According to PBEsol, TaCo2 [Fd-3m] has an average volume per atom of 12.2 Å³ per atom. Measurements on it find a volume of 12.59 Å³/atom (diffraction).